First-principles data

Q: What does PBE give for NiCu7 (Cmmm)?
A: The a is 5.139 angstrom, the b-axis lattice constant is 7.196 angstrom, the c-axis length is 5.139 angstrom, the density is 8.800 g cm⁻³, the nearest-neighbor distance averaged over all atoms is 2.552 angstrom and the smallest first-neighbour distance of nickel is 2.551 angstrom.

Task: estimate the LDA result for K3Cl2I (P-6m2) (at 4 GPa).
Answer: a 4.086 angstrom, c-axis length 11.48 angstrom, density 3.152 g cm⁻³, nearest-neighbor distance averaged over all atoms 2.990 angstrom, smallest first-neighbour distance of iodine 3.218 angstrom and longest center-to-vertex distance in the I coordination polyhedron 3.218 angstrom

Q: What does PBEsol give for IrCoCu4Al6 (P2/m) (at 4 GPa)?
A: The a is 4.861 angstrom, the b-axis lattice constant is 4.662 angstrom, the c-axis length is 6.977 angstrom, the density is 7.011 g cm⁻³, the nearest-neighbor distance averaged over all atoms is 2.460 angstrom and the smallest first-neighbour distance of copper is 2.321 angstrom.

Task: estimate the PBEsol result for In2GaPAs2 (P-4m2).
Answer: a 4.145 angstrom, c-axis length 17.70 angstrom, density 5.245 g cm⁻³, nearest-neighbor distance averaged over all atoms 2.515 angstrom, smallest first-neighbour distance of gallium 2.424 angstrom and longest center-to-vertex distance in the Ga coordination polyhedron 2.476 angstrom

Q: What does PBE give for tungsten trioxide (Pbca) (+2% uniaxial strain parallel to [001])?
A: The a is 7.538 angstrom, the b-axis lattice constant is 7.786 angstrom, the c-axis length is 7.872 angstrom, the density is 6.667 g cm⁻³, the nearest-neighbor distance averaged over all atoms is 1.820 angstrom and the smallest first-neighbour distance of oxygen is 1.788 angstrom.
When unstrained WO3 (P21/c) is measured, the density is 7.16 g/cm³ (crystalline, approximate).

Q: What does PBEsol give for HfZr2NbN4 (Cmmm) (biaxially strained by +2.25% in the (001) plane)?
A: The a is 6.509 angstrom, the b-axis lattice constant is 9.195 angstrom, the c-axis length is 3.126 angstrom, the density is 9.050 g cm⁻³, the nearest-neighbor distance averaged over all atoms is 2.249 angstrom and the smallest first-neighbour distance of niobium is 2.287 angstrom.

Q: What does PBE give for Ni4GeSi (P-6m2)?
A: The a is 3.970 angstrom, the c-axis length is 5.049 angstrom, the density is 8.084 g cm⁻³ and the nearest-neighbor distance averaged over all atoms is 2.354 angstrom.

Task: estimate the PBE+D3(BJ) result for Mo2ReS6 (P3m1).
Answer: a 3.158 angstrom, c-axis length 17.86 angstrom, density 6.140 g cm⁻³, nearest-neighbor distance averaged over all atoms 2.398 angstrom, smallest first-neighbour distance of rhenium 2.388 angstrom and longest center-to-vertex distance in the Re coordination polyhedron 2.397 angstrom

Task: estimate the LDA result for Ti4Co7Ge6 (Im-3m).
Answer: a 7.488 angstrom, density 8.224 g cm⁻³ and nearest-neighbor distance averaged over all atoms 2.412 angstrom

Task: estimate the PBE result for GeSiO4 (P321).
Answer: a 5.162 angstrom, c-axis length 8.954 angstrom, density 2.647 g cm⁻³ and nearest-neighbor distance averaged over all atoms 1.674 angstrom

Q: What does PBEsol give for a two-dimensional structure of molybdenum disulfide?
A: The a is 3.130 angstrom, the b-axis lattice constant is 5.653 angstrom, the nearest-neighbor distance averaged over all atoms is 2.397 angstrom, the thickness between the outermost atoms is 3.452 angstrom, the smallest first-neighbour distance of sulfur is 2.370 angstrom and the longest center-to-vertex distance in the S coordination polyhedron is 2.487 angstrom.

Task: estimate the PBEsol result for Na2AlBC2 (P-6m2).
Answer: a 3.158 angstrom, c-axis length 8.667 angstrom, density 2.392 g cm⁻³ and nearest-neighbor distance averaged over all atoms 2.126 angstrom

Task: estimate the PBE+D3(BJ) result for CdGeO2Cl2 (Pmm2).
Answer: a 3.310 angstrom, b-axis lattice constant 3.675 angstrom, c-axis length 8.629 angstrom, density 4.555 g cm⁻³ and nearest-neighbor distance averaged over all atoms 2.136 angstrom

Q: What does PBE give for PbGa2O4 (Cc) (biaxially strained by +1.5% in the (001) plane)?
A: The a is 5.423 angstrom, the b-axis lattice constant is 9.673 angstrom, the c-axis length is 8.649 angstrom, the density is 6.013 g cm⁻³, the nearest-neighbor distance averaged over all atoms is 1.931 angstrom and the smallest first-neighbour distance of lead is 2.305 angstrom.

Task: estimate the r²SCAN result for TiNb2MoN4 (P3m1) (biaxially strained by +0.5% in the (11-20) plane).
Answer: a 2.916 angstrom, c-axis length 11.39 angstrom, density 7.672 g cm⁻³, nearest-neighbor distance averaged over all atoms 2.181 angstrom, smallest first-neighbour distance of titanium 2.156 angstrom and longest center-to-vertex distance in the Ti coordination polyhedron 2.181 angstrom

Task: estimate the r²SCAN result for delta-molybdenum mononitride (P6_3mc) (biaxially strained by +0.75% in the (0001) plane).
Answer: a 5.792 angstrom, c-axis length 5.614 angstrom, density 8.955 g cm⁻³, nearest-neighbor distance averaged over all atoms 2.147 angstrom, smallest first-neighbour distance of molybdenum 2.134 angstrom and longest center-to-vertex distance in the Mo coordination polyhedron 2.228 angstrom
Measurements on unstrained MoN (hexagonal) find a density of 9.18 g/cm³ (theoretical density). Measurements on unstrained MoN (hexagonal, P63mc) find a = 5.725, c = 5.608 Å (superstructure cell with doubled axes).

Task: estimate the r²SCAN result for Y3Sc4N7 (Cm) (biaxially strained by -2% in the (001) plane).
Answer: a 14.16 angstrom, b-axis lattice constant 3.245 angstrom, c-axis length 8.169 angstrom, density 5.176 g cm⁻³, nearest-neighbor distance averaged over all atoms 2.247 angstrom and smallest first-neighbour distance of yttrium 2.260 angstrom

Task: estimate the rVV10 result for WMo3O12 (Pm).
Answer: a 3.907 angstrom, b-axis lattice constant 3.731 angstrom, c-axis length 14.15 angstrom, density 5.342 g cm⁻³, nearest-neighbor distance averaged over all atoms 1.784 angstrom and lattice parameter β (conventional cell) 90.08 deg

Task: estimate the PBEsol result for MgCdW2O6 (Pmn2_1) (biaxially strained by -1.2% in the (010) plane).
Answer: a 7.117 angstrom, b-axis lattice constant 5.503 angstrom, c-axis length 5.465 angstrom, density 9.315 g cm⁻³, nearest-neighbor distance averaged over all atoms 2.014 angstrom and smallest first-neighbour distance of magnesium 1.964 angstrom

Q: What does PBEsol give for CrTeO6 (P4mm) (at 10 gigapascals)?
A: The a is 5.081 angstrom, the c-axis length is 3.767 angstrom, the density is 4.705 g cm⁻³, the nearest-neighbor distance averaged over all atoms is 1.741 angstrom, the smallest first-neighbour distance of chromium is 1.562 angstrom and the longest center-to-vertex distance in the Cr coordination polyhedron is 1.562 angstrom.

Task: estimate the PBEsol result for orthorhombic tridymite (silica) (C222_1) (biaxially strained by -1.6% in the (100) plane).
Answer: a 4.960 angstrom, b-axis lattice constant 8.733 angstrom, c-axis length 8.185 angstrom, density 2.251 g cm⁻³, nearest-neighbor distance averaged over all atoms 1.613 angstrom and smallest first-neighbour distance of silicon 1.607 angstrom
Experiment gives SiO2 (C2221) a = 5.034, b = 8.755, c = 8.212 Å (diffraction, on the paper's own axes). Experiment gives unstrained SiO2 (α-tridymite, C2221) a density of 2.26 g/cm³ (natural mineral).

Task: estimate the PBE result for MnFeAlSb (P2_1) (+3% uniaxial strain parallel to [001]).
Answer: a 4.834 angstrom, b-axis lattice constant 4.916 angstrom, c-axis length 5.059 angstrom, density 7.169 g cm⁻³, nearest-neighbor distance averaged over all atoms 2.509 angstrom and smallest first-neighbour distance of aluminum 2.464 angstrom

Task: estimate the r²SCAN result for CdAlS2Cl (P2/m).
Answer: a 4.332 angstrom, b-axis lattice constant 3.450 angstrom, c-axis length 7.794 angstrom, density 3.464 g cm⁻³, nearest-neighbor distance averaged over all atoms 2.444 angstrom and lattice parameter β (conventional cell) 100.5 deg

Q: What does PBE give for Mn2CoNiSb2 (R3m) (+0.8% biaxial strain in the (11-20) plane)?
A: The a is 4.153 angstrom, the c-axis length is 20.52 angstrom, the density is 7.715 g cm⁻³, the nearest-neighbor distance averaged over all atoms is 2.530 angstrom, the smallest first-neighbour distance of nickel is 2.540 angstrom and the longest center-to-vertex distance in the Ni coordination polyhedron is 2.589 angstrom.

Task: estimate the PBE+U result for Na2MgMn3O8 (R-3m).
Answer: a 6.002 angstrom and c-axis length 15.34 angstrom

Q: What does PBE+D3(BJ) give for TaWS4 (P-6m2)?
A: The a is 3.228 angstrom, the c-axis length is 12.03 angstrom, the density is 7.544 g cm⁻³ and the nearest-neighbor distance averaged over all atoms is 2.436 angstrom.

Task: estimate the PBE+U result for Gd2RhSi3 (P6_3/mmc).
Answer: a 8.213 angstrom and c-axis length 8.068 angstrom
In experiments on it, a = 8.112, c = 7.976 Å.

Q: What does PBE give for C14 NbFe2?
A: The a is 4.799 angstrom, the c-axis length is 7.846 angstrom, the density is 8.682 g cm⁻³, the nearest-neighbor distance averaged over all atoms is 2.528 angstrom, the smallest first-neighbour distance of iron is 2.379 angstrom and the longest center-to-vertex distance in the Fe coordination polyhedron is 2.421 angstrom.
In the lab, it shows a = 4.82, c = 7.87 Å (MgZn2 type, inclusions in sintered Nd-Fe-B magnet).

Task: estimate the LDA result for BaAl4 (I4/mmm) (+4.5% biaxial strain in the (001) plane).
Answer: a 4.678 angstrom, c-axis length 10.76 angstrom, density 3.458 g cm⁻³, nearest-neighbor distance averaged over all atoms 2.849 angstrom, smallest first-neighbour distance of barium 3.560 angstrom and longest center-to-vertex distance in the Ba coordination polyhedron 3.565 angstrom
When unstrained BaAl4 (BaAl4 type, I4/mmm) is measured, a = 4.57, c = 11.25 Å. When unstrained BaAl4 (I4/mmm) is measured, the density is 3.54 g/cm³ (X-ray density).

Q: What does PBEsol give for platinum?
A: The a is 3.916 angstrom, the density is 21.58 g cm⁻³ and the nearest-neighbor distance averaged over all atoms is 2.769 angstrom.
When Pt (Fm-3m) is measured, a = 3.93 Å and the density is 21.45 g/cm³ (native platinum).

Task: estimate the r²SCAN result for antifluorite beryllium carbide (-0.75% uniaxial strain parallel to [111]).
Answer: a 4.313 angstrom, density 2.487 g cm⁻³, nearest-neighbor distance averaged over all atoms 1.856 angstrom, smallest first-neighbour distance of beryllium 1.856 angstrom, longest center-to-vertex distance in the Be coordination polyhedron 1.871 angstrom and average lateral strain 0.088 %
As measured, unstrained Be2C (CaF2 type, Fm-3m) has a = 4.33 Å. As measured, unstrained Be2C (Fm-3m) has a density of 2.44 g/cm³ (ceramic, true specific gravity).

Task: estimate the PBEsol result for wurtzite zinc telluride (P6_3mc).
Answer: a 4.281 angstrom, c-axis length 7.045 angstrom, density 5.732 g cm⁻³, nearest-neighbor distance averaged over all atoms 2.627 angstrom, smallest first-neighbour distance of tellurium 2.627 angstrom and longest center-to-vertex distance in the Te coordination polyhedron 2.632 angstrom
Experimentally, ZnTe (P63mc) has a = 4.31, c = 7.09 Å (hexagonal high-temperature form, high-temperature form, above 430 C). Experimentally, ZnTe (F-43m) has a density of 5.54 g/cm³ (286 K).